Co₂PtNi (Pmmm) by DFT-PBEsol -> density 13.07 g/cm³, mean distance to the nearest neighbour 2.437 Å, lattice constant a 2.583 Å, lattice constant b 3.592 Å, lattice constant c 5.090 Å, mean distance from the Co site to its 12 nearest neighbours 2.557 Å
BaNbIr₆Si₄ (P6/mmm) by DFT-PBEsol -> density 12.78 g/cm³, mean distance to the nearest neighbour 2.535 Å, lattice constant a 5.516 Å, lattice constant c 7.373 Å, mean distance from the Nb site to its 20 nearest neighbours 3.292 Å
CaNi2P2 (I4/mmm) by DFT-PBEsol -> density 5.269 g/cm³, mean distance to the nearest neighbour 2.399 Å, lattice constant a 3.865 Å, lattice constant c 9.258 Å, mean distance from the Ca site to its 16 nearest neighbours 2.990 Å; vs observed: a = 3.916, c = 9.363 Å
Si by DFT (r2SCAN) -> density 2.318 g/cm³, mean distance to the nearest neighbour 2.356 Å, lattice constant a 5.440 Å, mean distance from the Si site to its 4 nearest neighbours 2.356 Å; vs observed: density = 2.33 g/cm³ (cubic, 298 K), a = 5.43 Å (face-centred cubic)
TaMo₃ (P4/mmm) by DFT-PBEsol -> density 12.28 g/cm³, mean distance to the nearest neighbour 2.731 Å, lattice constant a 3.163 Å, lattice constant c 6.334 Å, mean distance from the Ta site to its 8 nearest neighbours 2.761 Å
CrMoC₂ (R3̄m) by DFT-PBE -> density 7.427 g/cm³, mean distance to the nearest neighbour 2.106 Å, lattice constant a 3.032 Å, lattice constant c 14.49 Å, mean distance from the Mo site to its 6 nearest neighbours 2.170 Å
ThAu₂Ge₂ (P4/nmm) by DFT (r2SCAN) -> density 12.43 g/cm³, mean distance to the nearest neighbour 2.702 Å, lattice constant a 4.482 Å, lattice constant c 10.26 Å, mean distance from the Au site to its first shell of neighbours 2.592 Å
ScGaAl2N4 (P3m1) by DFT-PBEsol -> density 4.021 g/cm³, mean distance to the nearest neighbour 1.929 Å, lattice constant a 3.219 Å, lattice constant c 10.34 Å, mean distance from the Sc site to its 4 nearest neighbours 2.039 Å
WZ AlAs by DFT-PBEsol -> density 3.685 g/cm³, mean distance to the nearest neighbour 2.459 Å, lattice constant a 4.011 Å, lattice constant c 6.592 Å, mean distance from the As site to its 4 nearest neighbours 2.462 Å; vs observed: AlAs (zincblende, F-43m): density = 3.717 g/cm³ (300 K)
wurtzite LaN by DFT (r2SCAN) -> density 5.793 g/cm³, mean distance to the nearest neighbour 2.445 Å, lattice constant a 4.157 Å, lattice constant c 5.858 Å, mean distance from the La site to its 4 nearest neighbours 2.449 Å; vs observed: LaN (Fm-3m): density = 6.813 g/cm³ (X-ray)
CoVO₄ (Cmmm) by DFT-PBEsol -> density 5.358 g/cm³, mean distance to the nearest neighbour 1.860 Å, lattice constant a 6.161 Å, lattice constant b 6.237 Å, lattice constant c 2.805 Å, mean distance from the Co site to its 6 nearest neighbours 1.855 Å
CuAg₂Sn (Fm3̄m) by DFT-PBEsol -> density 9.715 g/cm³, mean distance to the nearest neighbour 2.806 Å, lattice constant a 6.480 Å, mean distance from the Cu site to its 8 nearest neighbours 2.806 Å